When Sr2ZrTeO6 [R-3] is calculated with HSE, the calculated smallest direct gap is 2.85 eV. When trigonal Tl6TeS2 [P31m, no. 157] is calculated with HSE, the calculated smallest direct gap is 1.44 eV and the calculated band gap including spin-orbit coupling is 1.07 eV. We ran HSE on tetragonal AgLiSO4 [I-4, no. 82] and found that its calculated smallest direct gap is 5.54 eV. We ran HSE on Ba3Pb2Cl10 [Pnma] and found that its calculated smallest direct gap is 5.37 eV. We ran optB88-vdW on rhombohedral Sr3AsP [R-3, no. 148] and found that its calculated smallest direct gap is 0.99 eV. When rhombohedral Cd2SBr2 [R-3m, no. 166] is calculated with HSE06+D3, the calculated smallest direct gap is 3.11 eV, the calculated density is 5.70 g/cm³ and the signed distance to the hull of all other phases (positive above) is 24 meV/atom. We ran HSE on Li3VS4 [I-42m] and found that its calculated smallest direct gap is 2.81 eV. We ran HSE on rhombohedral ordered GeBr0.5Cl3.5 [R3m, no. 160] and found that its calculated smallest direct gap is 4.21 eV. We ran HSE on LiYMo2O8 [P-1] and found that its calculated smallest direct gap is 4.74 eV. When orthorhombic Ca2SiO4 [Pna21, no. 33] is calculated with r²SCAN, the calculated smallest direct gap is 5.09 eV. When matlockite-type BaHCl is calculated with HSE, the calculated smallest direct gap is 4.52 eV. We ran HSE on trigonal Rb2Ge2Si2O7 [P-31m, no. 162] and found that its calculated smallest direct gap is 4.44 eV. When Cs2PdCl2F3 [P4/mmm] is calculated with HSE, the calculated smallest direct gap is 1.52 eV. We ran HSE on Sm3CuGeS7 [P63] (remark: 4f levels left out) and found that its calculated smallest direct gap is 2.89 eV. When orthorhombic BrF3 [Cmc21, no. 36] is calculated with r2SCAN+rVV10, the calculated smallest direct gap is 2.98 eV. When Ba2ZnF6 [I4/mmm] is calculated with HSE, the calculated smallest direct gap is 8.12 eV. We ran HSE on orthorhombic BeKAs [Pnma, no. 62] and found that its calculated smallest direct gap is 2.25 eV, its calculated density is 2.77 g/cm³ and its signed distance to the hull of all other phases (positive above) is -93 meV/atom. We ran HSE on O3-NaCoO2 [R-3m] and found that its calculated smallest direct gap is 4.23 eV. When monoclinic NbTaO4Br2 [Cm, no. 8] is calculated with HSE06+D3, the calculated smallest direct gap is 2.93 eV, the calculated density is 5.82 g/cm³ and the signed distance to the hull of all other phases (positive above) is 48 meV/atom. When Cs2O2 [Immm] is calculated with HSE, the calculated smallest direct gap is 3.20 eV. We ran HSE on Na5InO4 [P-42m] and found that its calculated smallest direct gap is 3.05 eV. When trigonal MoAs2Te2 [P3m1, no. 156] is calculated with r2SCAN+rVV10, the calculated smallest direct gap is 1.09 eV. When AlLaO3 (R-3c) is measured, the band gap is 5.6 eV (single crystal, optical measurement). We ran r²SCAN on rhombohedral AlLaO3 [R-3c, no. 167] and found that its calculated smallest direct gap is 4.44 eV. When trigonal GaGe2Te [P-3m1, no. 164] is calculated with HSE, the calculated smallest direct gap is 0.91 eV.